DFT results

| formula | symmetry | system | theory | result | lab value |
|---|---|---|---|---|---|
| In$_{3}$GaAlP$_{5}$ | R3m | - | r2SCAN | lattice constant a 4.047 Å; lattice constant c 49.73 Å; density 4.210 g/cm³; mean distance to the nearest neighbour 2.436 Å | - |
| BaTiO3 | Amm2 | -2.4% biaxial strain in the (001) plane | PBEsol | lattice constant a 3.866 Å; lattice constant b 5.547 Å; lattice constant c 5.788 Å; density 6.239 g/cm³; mean distance to the nearest neighbour 2.057 Å; shortest distance from O to its first shell of neighbours 1.866 Å | BaTiO3 (Amm2): a = 3.99, b = 5.669, c = 5.682 Å (diffraction, on the paper's own axes); unstrained BaTiO3 (P4mm): density = 6.017 g/cm³ (theoretical (fully dense) density) |
| Er$_{6}$Mn$_{22}$Al | Fm-3m | - | PBE | lattice constant a 11.97 Å | - |
| Mn$_{2}$ZnTe$_{3}$ | P-3m1 | under uniaxial strain of -1% in the [0001] direction | PBEsol | lattice constant a 3.919 Å; lattice constant c 9.841 Å; density 7.080 g/cm³; mean distance to the nearest neighbour 2.780 Å; shortest distance from Mn to its first shell of neighbours 2.764 Å; longest distance from Mn to its first shell of neighbours 2.767 Å | - |
| MgHf2O5 | Cmcm | -0.5% biaxial strain in the (010) plane | PBEsol | lattice constant a 3.916 Å; lattice constant b 10.30 Å; lattice constant c 10.31 Å; density 7.373 g/cm³; mean distance to the nearest neighbour 2.007 Å; shortest distance from Hf to its first shell of neighbours 1.967 Å | - |
| Cd$_{3}$SeTe$_{2}$ | P3m1 | under uniaxial strain of -1.2% in the [0001] direction | LDA | lattice constant a 4.469 Å; lattice constant c 10.75 Å; density 5.995 g/cm³; mean distance to the nearest neighbour 2.690 Å; shortest distance from Se to its first shell of neighbours 2.603 Å; longest distance from Se to its first shell of neighbours 2.671 Å | - |
| Bi$_{2}$Se$_{2}$Te | - | two-dimensional crystal | PBE | lattice constant a 4.265 Å; mean distance to the nearest neighbour 2.965 Å; height between the outermost atoms 7.308 Å; shortest distance from Te to its first shell of neighbours 3.262 Å; longest distance from Te to its first shell of neighbours 3.262 Å | - |
| TiNbCl6 | Fm-3m | at 4 GPa | PBEsol | lattice constant a 9.336 Å; density 2.885 g/cm³; mean distance to the nearest neighbour 2.320 Å; shortest distance from Cl to its first shell of neighbours 2.315 Å; longest distance from Cl to its first shell of neighbours 2.353 Å; change in volume -5.744 % | - |